| compound | symmetry | system | functional | remark | result | expt. |
|---|---|---|---|---|---|---|
| Heusler AlRu2Nb | - | +1% (001) biaxial strain | r2SCAN | - | electronic DOS in a window of about ±0.2 eV centered on the Fermi energy 0.043 states/eV per atom; E(ε) − E(0) 4.359 meV atom⁻¹; mean biaxial stress (tension positive) 4.742 GPa | - |
| trigonal intermetallic Fe3Al2Sn | P-3m1 | - | r²SCAN+SOC | - | electronic DOS in a window of about ±0.2 eV centered on the Fermi energy 0.612 states/eV per atom; max. atomic spin moment ms 2.338 μ_B; maximum absolute m_orb over all atomic sites 0.071 μ_B | - |
| cubic intermetallic MgRhCuGa | F-43m | constrained to the MgRhPdGa lattice | PBEsol | - | electronic DOS in a window of about ±0.2 eV centered on the Fermi energy 0.450 states/eV per atom; mean Fermi speed 7.150 10⁵ m/s; unscreened plasma energy averaged over polarisation directions 6.965 eV; product of resistivity and electron mean free path, averaged over directions 8.120 10⁻¹⁶ Ω m² | - |
| rhombohedral Ti2NAs | R3m | - | r2SCAN | - | electronic DOS in a window of about ±0.2 eV centered on the Fermi energy 0.185 states/eV per atom; mean Fermi speed 3.878 10⁵ m/s; unscreened plasma energy averaged over polarisation directions 2.359 eV; unscreened plasma energy in the basal plane 2.443 eV; free-carrier plasma energy in the c direction 2.180 eV; product of resistivity and electron mean free path, averaged over directions 38.91 10⁻¹⁶ Ω m² | - |
| rhombohedral vanadium telluride VTe2 | R3m | - | r²SCAN+D3(BJ)-ATM | - | electronic DOS in a window of about ±0.2 eV centered on the Fermi energy 0.172 states/eV per atom; mean Fermi speed 1.688 10⁵ m/s; electron spin polarization in an energy window around EF 78.40 %; max. atomic spin moment ms 1.276 μ_B | - |
| Mg3TiPd4 | P4/mmm | - | TPSS | doubtful | electronic DOS in a window of about ±0.2 eV centered on the Fermi energy 0.592 states/eV per atom | - |
| Rh2Ni2Mg3In | Fmmm | - | HSE06 | - | electronic DOS in a window of about ±0.2 eV centered on the Fermi energy 0.173 states/eV per atom | - |
| Ti2WSi2 | P4/mbm | - | WC | - | electronic DOS in a window of about ±0.2 eV centered on the Fermi energy 0.405 states/eV per atom | - |
| trigonal Hf3S2Se3Te | P3m1 | - | rVV10 | - | electronic DOS in a window of about ±0.2 eV centered on the Fermi energy 0.209 states/eV per atom; shear modulus (VRH average) 21.98 GPa; E_VRH 54.48 GPa; stiffness matrix element C11 106.0 GPa; stiffness matrix element C12 20.89 GPa; stiffness matrix element C13 12.10 GPa | - |
| rock-salt ZrN | Fm-3m | shear strain of +6.75% between the [001] and [110] directions | HSE06 | - | electronic DOS in a window of about ±0.2 eV centered on the Fermi energy 0.263 states/eV per atom; mean Fermi speed 12.13 10⁵ m/s; shear stress τ 9.247 GPa | - |
| cubic intermetallic Y2CuAu | Fm-3m | constrained to the Y2CuGa lattice | r2SCAN | - | electronic DOS in a window of about ±0.2 eV centered on the Fermi energy 0.525 states/eV per atom; mean Fermi speed 4.950 10⁵ m/s | - |
| A15 GaV3 | - | - | r2SCAN | - | electronic DOS in a window of about ±0.2 eV centered on the Fermi energy 1.712 states/eV per atom | - |
| tetragonal intermetallic NbCo3Al2 | P4/mmm | - | HSEsol | - | electronic DOS in a window of about ±0.2 eV centered on the Fermi energy 0.305 states/eV per atom; shear modulus (VRH average) 133.5 GPa; E_VRH 334.7 GPa; stiffness matrix element C11 396.4 GPa; stiffness matrix element C12 142.3 GPa; stiffness matrix element C13 143.4 GPa | - |
| tetragonal intermetallic TaVSn2 | I4mm | - | r2SCAN | - | electronic DOS in a window of about ±0.2 eV centered on the Fermi energy 0.820 states/eV per atom; mean Fermi speed 3.129 10⁵ m/s | - |
| Cu3Au-type Mn3Ge | - | - | HSE06 | - | electronic DOS in a window of about ±0.2 eV centered on the Fermi energy 0.578 states/eV per atom; electron spin polarization in an energy window around EF -54.18 %; max. atomic spin moment ms 4.330 μ_B | ordered moment 0.87 μB (powder, for Mn, saturation magnetisation per Mn) |
| Ga3AlNAs3 | Pmm2 | - | LDA | - | electronic DOS in a window of about ±0.2 eV centered on the Fermi energy 0.037 states/eV per atom | - |
| Sc2Pb | P63/mmc | - | LDA | - | electronic DOS in a window of about ±0.2 eV centered on the Fermi energy 1.614 states/eV per atom | - |
| tetragonal La2AsS | P4/mmm | - | HSE06 | - | electronic DOS in a window of about ±0.2 eV centered on the Fermi energy 0.296 states/eV per atom; mean Fermi speed 8.250 10⁵ m/s; shear modulus (VRH average) 46.55 GPa; E_VRH 116.4 GPa; stiffness matrix element C11 135.1 GPa; stiffness matrix element C12 72.11 GPa | - |
| TiSnSe4 | C2/m | - | rVV10 | - | electronic DOS in a window of about ±0.2 eV centered on the Fermi energy 0.398 states/eV per atom; shear modulus (VRH average) 15.28 GPa; E_VRH 40.33 GPa; ν_VRH 0.320 | - |
| rhombohedral ordered NbGe0.5Sn0.5 | R-3m | constrained to the Pb2GeSn lattice | PBEsol | - | electronic DOS in a window of about ±0.2 eV centered on the Fermi energy 1.204 states/eV per atom | - |
| TiSn2Se6 | C2/m | - | optB86b-vdW | - | electronic DOS in a window of about ±0.2 eV centered on the Fermi energy 0.324 states/eV per atom | - |
| trigonal AlGa2PSb2 | P3m1 | - | LDA | - | electronic DOS in a window of about ±0.2 eV centered on the Fermi energy 0.049 states/eV per atom | - |
| ZrAu | P4/mmm | on the lattice of TiAu | LDA (VWN) | - | electronic DOS in a window of about ±0.2 eV centered on the Fermi energy 0.764 states/eV per atom; mean Fermi speed 6.654 10⁵ m/s | - |
| monoclinic intermetallic MnPt2Ni2 | C2/m | - | PBEsol | not the ground state | electronic DOS in a window of about ±0.2 eV centered on the Fermi energy 1.405 states/eV per atom; electron spin polarization in an energy window around EF -10.97 %; shear modulus (VRH average) 83.33 GPa; E_VRH 220.6 GPa; max. atomic spin moment ms 3.316 μ_B; ν_VRH 0.324 | - |
| MgPt2Ga | I4/mmm | - | MS2 | - | electronic DOS in a window of about ±0.2 eV centered on the Fermi energy 0.206 states/eV per atom; mean Fermi speed 10.99 10⁵ m/s | - |
| trigonal ordered In0.5Ga0.5O | P3m1 | - | rVV10 | - | electronic DOS in a window of about ±0.2 eV centered on the Fermi energy 0.301 states/eV per atom | - |
| L21 Zn2AgAu | - | - | r²SCAN-L | - | electronic DOS in a window of about ±0.2 eV centered on the Fermi energy 0.237 states/eV per atom; mean Fermi speed 14.30 10⁵ m/s | - |
| trigonal copper indium antimonide Cu2InSb2 | P-3m1 | - | PBEsol | - | electronic DOS in a window of about ±0.2 eV centered on the Fermi energy 0.373 states/eV per atom; shear modulus (VRH average) 22.16 GPa; E_VRH 59.53 GPa; stiffness matrix element C11 88.01 GPa; stiffness matrix element C12 59.72 GPa; stiffness matrix element C13 43.19 GPa | - |
| orthorhombic CuSbTe | Pmn2_1 | constrained to the NiSbTe lattice | HSE06 | - | electronic DOS in a window of about ±0.2 eV centered on the Fermi energy 0.351 states/eV per atom | - |
| B2 NiAl | Pm-3m | +2% uniaxial strain along [110], other dimensions held | revTPSS | - | electronic DOS in a window of about ±0.2 eV centered on the Fermi energy 0.421 states/eV per atom; mean Fermi speed 6.930 10⁵ m/s; E(ε) − E(0) 4.637 meV atom⁻¹; uniaxial normal stress (compression negative) 6.344 GPa | - |
| tetragonal ruthenium palladium silicide Ru5PdSi4 | P4/mmm | - | HISS | - | electronic DOS in a window of about ±0.2 eV centered on the Fermi energy 0.318 states/eV per atom | - |
| cubic intermetallic Ti2NbCu | Fm-3m | - | PBEsol | - | electronic DOS in a window of about ±0.2 eV centered on the Fermi energy 0.905 states/eV per atom; mean Fermi speed 2.761 10⁵ m/s; shear modulus (VRH average) 60.68 GPa; E_VRH 159.9 GPa; stiffness matrix element C11 209.2 GPa; stiffness matrix element C12 114.2 GPa | - |